DFT results

cubic CsSnCl$_3$ by r²SCAN+rVV10 (remark: without LO-TO splitting) -> top zone-centre optical mode 77 1/cm
Sr$_4$Re$_7$O$_{28}$Cl (space group P1) by r2SCAN meta-GGA (remark: without LO-TO splitting) -> top zone-centre optical mode 1032 1/cm
Zr$_{11}$TiO$_{24}$ (space group P1) by r2SCAN meta-GGA (remark: without LO-TO splitting) -> top zone-centre optical mode 739 1/cm
CuGaCl$_4$ (space group P-42c) by r²SCAN+rVV10 (remark: without LO-TO splitting) -> top zone-centre optical mode 387 1/cm
Pb$_3$MgNb$_2$O$_9$ (space group P-3m1) by r2SCAN meta-GGA (remark: without LO-TO splitting) -> top zone-centre optical mode 827 1/cm
GaGeSiP (space group R3m) by HSE06 hybrid DFT (remark: without LO-TO splitting) -> top zone-centre optical mode 479 1/cm
KIO$_3$ (space group R3c) by r2SCAN meta-GGA (remark: without LO-TO splitting) -> top zone-centre optical mode 795 1/cm
LiScO2 (space group I41/amd) by r2SCAN meta-GGA (remark: without LO-TO splitting) -> top zone-centre optical mode 524 1/cm
tetragonal Sr$_2$MgWO$_6$ by r2SCAN meta-GGA (remark: without LO-TO splitting) -> top zone-centre optical mode 853 1/cm; vs experiment: highest zone-centre phonon 857 cm⁻¹ (powder, Raman)
LuAuTe2 (space group P-421m) by r2SCAN meta-GGA (remark: without LO-TO splitting) -> top zone-centre optical mode 155 1/cm
rhombohedral CsGeCl$_3$ (space group R3m) by r2SCAN meta-GGA (remark: without LO-TO splitting) -> top zone-centre optical mode 246 1/cm; vs experiment: highest zone-centre phonon 237 cm⁻¹ (powder, unpolarised Raman)
BeZrN2 (space group P3m1) by r2SCAN meta-GGA (remark: without LO-TO splitting) -> top zone-centre optical mode 871 1/cm